Simulation summary

When Pt3Fe in P4/mmm (+1.6% uniaxial strain along [100]) is calculated with LDA, the volume is 14 Å³ per atom. In experiments on unstrained Pt3Fe (Pm-3m), the volume is 14.42 Å³/atom (diffraction). When C1 Si1 in Amm2 is calculated with PBEsol, the volume is 11 Å³ per atom. Experiment gives C1 Si1 (24-layer polytype, R3m) a volume of 10.37 Å³/atom (diffraction). When cubic perovskite SrSnO₃ is calculated with revTPSS, the volume is 14 Å³ per atom. Measurements on SrSnO3 (Pnma) find a volume of 13.07 Å³/atom (diffraction). We ran vdW-DF-cx on Bi1 Te1 in R3̄m ((0001) in-plane biaxial strain of +1%) and found that its volume is 33 Å³ per atom. As measured, unstrained Bi1 Te1 (P-3m1) has a volume of 33.94 Å³/atom (diffraction). When ordered W₀.₅Mo₀.₅ in Imma (C2/m symmetry prior to optimization) is calculated with EAM (force field), the volume is 16 Å³ per atom. When Cl4 Mn1 Na1 in Cmmm is calculated with PBEsol, the volume is 23 Å³ per atom. We ran SevenNet-0 (machine-learned potential) on CoNi2Si6 in P-3m1 and found that its volume is 13 Å³ per atom. We ran SevenNet-l3i5 (machine-learned potential) on Bi3 In4 Sb1 in Amm2 (uniaxially strained by +1.6% along [010]) and found that its volume is 31 Å³ per atom. We ran SevenNet-0 (machine-learned potential) on Ge2 Se3 Sn1 in I4/mmm and found that its volume is 25 Å³ per atom. We ran PET-OMAD-S (machine-learned potential) on C1 Co2 in Pnnm ((001) in-plane biaxial strain of +1.2%) and found that its volume is 9 Å³ per atom. In experiments on unstrained C1 Co2 (Pnnm), the volume is 9.38 Å³/atom (diffraction). We ran PET-OMat-S+D3(BJ) (machine-learned potential) on H1 S2 Sc1 in Cmc2₁ ((010) in-plane biaxial strain of +1%) and found that its volume is 19 Å³ per atom. When Br3 Cl3 Cs2 Sn2 in P4̄m2 (uniaxially strained by +3.6% along [100]) is calculated with PBE+D3, the volume is 39 Å³ per atom. We ran PBEsol on CsCl-type ScAg and found that its volume is 19 Å³ per atom. Experimentally, it has a volume of 19.86 Å³/atom (diffraction). When KSbO3 in R-3 is calculated with PET-OMAD-S (machine-learned potential), the volume is 15 Å³ per atom. As measured, it has a volume of 15.11 Å³/atom (diffraction). When Ta3W2Al5 in P4/mmm is calculated with WC, the volume is 16 Å³ per atom. When Fe1 Ni1 in R3̄m is calculated with PBEsol, the volume is 11 Å³ per atom. As measured, Fe1 Ni1 (P4/mmm) has a volume of 11.49 Å³/atom (diffraction).